Calculations on molybdenum ruthenium silicide (MoRuSi2) [Pmm2, No. 25] with GGA-PBEsol yield a cell volume per atom of 13.7 Å^3/atom. With DFT-LDA, we obtain for Ge1 O4 Si1 [Pmn2_1, No. 31] a cell volume per atom of 8.4 Å^3/atom. With GGA-PBEsol, we obtain for dysprosium aluminum oxide (DyAlO3) [R-3c, No. 167] a cell volume per atom of 10.1 Å^3/atom. With GGA-PBEsol, we obtain for BeTi [R-3m] a cell volume per atom of 12.3 Å^3/atom. Calculations on lanthanum tantalum oxide (LaTaO4) [P2/c, No. 13] with DFT-LDA yield a cell volume per atom of 13.2 Å^3/atom. Experimentally, LaTaO4 (Cmc21) has a volume of 13.63 Å³/atom (diffraction). Calculations on Be2 Br1 I3 [Cm, No. 8] with r²SCAN+D3(BJ) yield a cell volume per atom of 33.0 Å^3/atom. With MACE-MPA-0+D3(BJ) (machine-learned potential), we obtain for O4 Si1 Ti1 [Cmmm, No. 65] a cell volume per atom of 9.1 Å^3/atom. With PET-OMat-S (machine-learned potential), we obtain for As2 In3 Sb1 [Cm, No. 8] a cell volume per atom of 31.8 Å^3/atom. With GGA-PBEsol, we obtain for Ti2MoAl intermetallic [Fm-3m, No. 225] a cell volume per atom of 15.6 Å^3/atom. Calculations on CrSiTe3 [R-3] with PET-OMat-S+D3(BJ) (machine-learned potential) yield a cell volume per atom of 25.9 Å^3/atom. Calculations on iridium platinum silicide (IrPtSi2) [Pmc2_1, No. 26] with GGA-PBE yield a cell volume per atom of 14.9 Å^3/atom. With GGA-PBEsol, we obtain for CdHg2Zn2Te5 [Imm2] a cell volume per atom of 31.7 Å^3/atom. With GGA-PBEsol, we obtain for Th2Al intermetallic [I4/mcm, No. 140] a cell volume per atom of 27.0 Å^3/atom. With GGA-PBEsol, we obtain for rock-salt NbC [Fm-3m, No. 225] a cell volume per atom of 11.0 Å^3/atom. As measured, it has a volume of 11.16 Å³/atom (diffraction). With PET-OMat-S+D3(BJ) (machine-learned potential), we obtain for Al6 As5 Sb1 [P31m, No. 157] a cell volume per atom of 23.7 Å^3/atom. With PET-MAD-S 1.6+D3(BJ) (machine-learned potential), we obtain for Ga6 S1 Se1 Te4 [Cm, No. 8] a cell volume per atom of 28.6 Å^3/atom. With GGA-PBEsol, we obtain for Ga2 In2 Se3 Te1 [Fmm2, No. 42] a cell volume per atom of 25.6 Å^3/atom. With GFN1-xTB (tight binding), we obtain for γ-CuI [F-43m, No. 216] a cell volume per atom of 29.7 Å^3/atom. In experiments on it, the volume is 29.08 Å³/atom (diffraction). Calculations on SnSi2CGe2 [Imm2] with GGA-PBEsol yield a cell volume per atom of 19.1 Å^3/atom. Calculations on C3 Ge1 [P-4m2, No. 115] with DFT-LDA yield a cell volume per atom of 8.3 Å^3/atom. Calculations on As3 In4 P1 [Cm, No. 8] with GFN1-xTB (tight binding) yield a cell volume per atom of 27.6 Å^3/atom. Calculations on chromium niobium carbide (CrNbC2) [P-6m2, No. 187] with GGA-PBE yield a cell volume per atom of 10.0 Å^3/atom. Calculations on Pt2Mo-type VNi2 with GGA-PBEsol yield a cell volume per atom of 11.0 Å^3/atom. In experiments on it, the volume is 11.57 Å³/atom (diffraction). Calculations on rock-salt NaCl [Fm-3m] with GGA-PBE yield a cell volume per atom of 22.9 Å^3/atom. When it is measured, the volume is 21.99 Å³/atom (293 K, diffraction). Calculations on Al1 As2 In5 Sb4 [Pm, No. 6] with PET-OMAD-S (machine-learned potential) yield a cell volume per atom of 31.4 Å^3/atom. Calculations on aluminum indium gallium arsenide (Al2InGa3As6) [Cm, No. 8] with MACE-MPA-0+D3(BJ) (machine-learned potential) yield a cell volume per atom of 23.7 Å^3/atom. Calculations on ZrHf5C5N [Cm] with GGA-PBEsol yield a cell volume per atom of 12.2 Å^3/atom. With PBE+D2, we obtain for As2 O3 [Fdd2, No. 43] a cell volume per atom of 17.1 Å^3/atom. In the lab, As2 O3 (P21/c) shows a volume of 15.41 Å³/atom (diffraction). With GGA-PBE, we obtain for SrLaBi intermetallic [I4/mmm, No. 139] a cell volume per atom of 37.0 Å^3/atom. Calculations on In2 Sb2 Se1 Te5 [Cm, No. 8] with GGA-PBE yield a cell volume per atom of 33.5 Å^3/atom. Calculations on titanium oxide (TiO2) [P6_222, No. 180] with rigid-ion Morse (force field) yield a cell volume per atom of 19.2 Å^3/atom. Measurements on TiO2 (P42/mnm) find a volume of 10.39 Å³/atom (300 K, diffraction). With GGA-PBE, we obtain for scandium aluminum nitride (Sc3AlN4) [Pm-3m, No. 221] a cell volume per atom of 10.9 Å^3/atom.